Within DFT-r2SCAN, substitutional nickel on the niobium site (Ni_Nb) in D022 niobium trialuminide (1 out of 9) is found to have a mean density of states in a window of roughly ±0.4 eV centred on E_F of 0.178 states/eV per atom. BaAuCu [P-6m2] was studied in DFT-PBEsol (remark: doubtful), where its mean density of states in a window of roughly ±0.4 eV centred on E_F equals 0.406 states/eV per atom. Within TM, neutral interstitial oxygen (O_i) in Pt7Ni [Fm-3m] (32 atoms/cell) is found to have a mean density of states in a window of roughly ±0.4 eV centred on E_F of 1.244 states/eV per atom, a spin polarisation in the vicinity of the Fermi level of -17.37 % and a largest single-site spin moment (m_max) of 0.987 Bohr magnetons. Substitutional aluminum on the tin site (Al_Sn) in Sn2GeTe4 [P-1] (1 out of 10) was studied in DFT-r2SCAN, where its mean density of states in a window of roughly ±0.4 eV centred on E_F equals 0.345 states/eV per atom. A neutral manganese-on-silver antisite (Mn_Ag) in AgMnSe2 [P-3m1] (36 atoms/cell) was studied in r²SCAN+rVV10, where its mean density of states in a window of roughly ±0.4 eV centred on E_F equals 0.357 states/eV per atom, its spin polarisation in the vicinity of the Fermi level equals 94.66 %, its total magnetization of the cell equals 42 Bohr magnetons and its largest single-site spin moment (m_max) equals 4.545 Bohr magnetons. Ag3Cu2Al3 [R3m] was studied in DFT (LDA), where its mean density of states in a window of roughly ±0.4 eV centred on E_F equals 0.272 states/eV per atom. Within DFT-r2SCAN, a neutral O interstitial in Ba2PdCuP2 [P-6m2] (24-atom cell) is found to have a mean density of states in a window of roughly ±0.4 eV centred on E_F of 0.234 states/eV per atom. Within mBEEF, Nb4TaIr11 [Amm2] (close pair) is found to have a mean density of states in a window of roughly ±0.4 eV centred on E_F of 0.508 states/eV per atom. Within HISS, substitutional antimony on the germanium site (Sb_Ge) (site 2 of 3) in Ti3Nb3Ge4 [C2] (1 out of 12) is found to have a mean density of states in a window of roughly ±0.4 eV centred on E_F of 0.289 states/eV per atom. Substitutional hafnium on the aluminum site (Hf_Al) in CsCl-type cobalt monoaluminide (12.5% Hf doping) was studied in DFT-HSE06, where its mean density of states in a window of roughly ±0.4 eV centred on E_F equals 0.319 states/eV per atom, its spin polarisation in the vicinity of the Fermi level equals 2.28 % and its largest single-site spin moment (m_max) equals 0.870 Bohr magnetons. PtPd4Ni4 [I4/mmm] was studied in DFT-PBEsol, where its mean density of states in a window of roughly ±0.4 eV centred on E_F equals 1.476 states/eV per atom, its spin polarisation in the vicinity of the Fermi level equals -49.88 % and its largest single-site spin moment (m_max) equals 0.802 Bohr magnetons. Within rev-vdW-DF2, hexagonal magnesium diboride is found to have a mean density of states in a window of roughly ±0.4 eV centred on E_F of 0.213 states/eV per atom. Within DFT-r2SCAN, a neutral gold-on-lanthanum antisite (Au_La) in La2Rh3AuGa4 [P-4m2] (30 atoms/cell) is found to have a mean density of states in a window of roughly ±0.4 eV centred on E_F of 0.606 states/eV per atom. Substitutional titanium on the aluminum site (Ti_Al) (site 1 of 2) in D022 tantalum trialuminide (2.08% Ti doping) was studied in DFT-r2SCAN, where its mean density of states in a window of roughly ±0.4 eV centred on E_F equals 0.197 states/eV per atom. La5Zn2Sn [I4/mcm] was studied in MS-PBEl, where its mean density of states in a window of roughly ±0.4 eV centred on E_F equals 1.160 states/eV per atom. Substitutional strontium on the lanthanum site (Sr_La) in La2Au2Ga [P4/mbm] (1 out of 12) was studied in DFT-r2SCAN, where its mean density of states in a window of roughly ±0.4 eV centred on E_F equals 0.663 states/eV per atom. Substitutional fluorine on the oxygen site (F_O) in Y3O [R-3c] (1 out of 8) was studied in DFT-r2SCAN, where its mean density of states in a window of roughly ±0.4 eV centred on E_F equals 1.008 states/eV per atom. A neutral magnesium-on-indium antisite (Mg_In) in ordered Mg1.5Zn0.5In [P4/mmm] (24 atoms/cell) was studied in MS-B86bl, where its mean density of states in a window of roughly ±0.4 eV centred on E_F equals 0.383 states/eV per atom. The neutral bismuth vacancy (V_Bi) in SrBiAs [Cmcm] (30 atoms/cell) was studied in DFT (LDA) (remark: doubtful: the cells may differ in a second way, such as a distortion that only some of them made, so their differences needn't come from the stated change), where its mean density of states in a window of roughly ±0.4 eV centred on E_F equals 0.388 states/eV per atom. Within r²SCAN+SOC, substitutional gallium on the palladium site (Ga_Pd) in MoSi2-type Ti2Pd (1 out of 9) is found to have a mean density of states in a window of roughly ±0.4 eV centred on E_F of 0.723 states/eV per atom. Ni3AuIn8 [Ibam] was studied in DFT-r2SCAN, where its mean density of states in a window of roughly ±0.4 eV centred on E_F equals 0.447 states/eV per atom. manganese diboride [P6/mmm] was studied in DFT-r2SCAN, where its mean density of states in a window of roughly ±0.4 eV centred on E_F equals 0.145 states/eV per atom and its largest single-site spin moment (m_max) equals 3.055 Bohr magnetons. In experiments on MnB2 (P6/mmm), the ordered moment is 2.6 μB (for Mn, by neutron diffraction). Within DFT-r2SCAN, neutral interstitial hydrogen (H_i) in Rh3Ge2 [P-3m1] (30 atoms/cell) is found to have a mean density of states in a window of roughly ±0.4 eV centred on E_F of 0.257 states/eV per atom. Within DFT-r2SCAN, neutral interstitial boron (B_i) in SrNb5O8 [P4/m] (28 atoms/cell) is found to have a mean density of states in a window of roughly ±0.4 eV centred on E_F of 0.181 states/eV per atom. Within HISS, the neutral lanthanum vacancy (V_La) (site 1 of 5) in MgLa12In3 [P4/mmm] (32 atoms/cell) is found to have a mean density of states in a window of roughly ±0.4 eV centred on E_F of 0.919 states/eV per atom. Within DFT-r2SCAN, ScMn3S4 [Pm-3m] (remark: not the ground state) is found to have a mean density of states in a window of roughly ±0.4 eV centred on E_F of 0.219 states/eV per atom, a spin polarisation in the vicinity of the Fermi level of -89.79 %, an isotropic shear modulus μ (Hill approximation) of 50.66 GPa, a Young's modulus (Voigt–Reuss–Hill average) of 128.1 GPa, a largest single-site spin moment (m_max) of 4.385 Bohr magnetons and an energy of mixing ΔE_mix (reference states: ScS and MnS, both in space group Fm-3m) of -19.82 meV per atom. Within DFT-r2SCAN, a neutral copper-on-zinc antisite (Cu_Zn) (site 1 of 3) in Y2Cu3Zn4Al [P-4m2] (40 atoms/cell) is found to have a mean density of states in a window of roughly ±0.4 eV centred on E_F of 0.511 states/eV per atom. TiV2Cr [P4/mmm] was studied in DFT-HSE06, where its mean density of states in a window of roughly ±0.4 eV centred on E_F equals 0.993 states/eV per atom. Within DFT-r2SCAN, a neutral copper-on-silver antisite (Cu_Ag) in AgCu2I4 [I-4] (35 atoms/cell) is found to have a mean density of states in a window of roughly ±0.4 eV centred on E_F of 0.767 states/eV per atom. Sr3Sn5 [Cmcm] was studied in optB88-vdW, where its mean density of states in a window of roughly ±0.4 eV centred on E_F equals 0.416 states/eV per atom. Within vdW-DF-C09, CaPt5Sb [P-1] is found to have a mean density of states in a window of roughly ±0.4 eV centred on E_F of 0.625 states/eV per atom. Within DFT-PBEsol, Cr2Ni9Sn [P4/mmm] is found to have a mean density of states in a window of roughly ±0.4 eV centred on E_F of 1.109 states/eV per atom, a spin polarisation in the vicinity of the Fermi level of 50.69 % and a largest single-site spin moment (m_max) of 1.867 Bohr magnetons.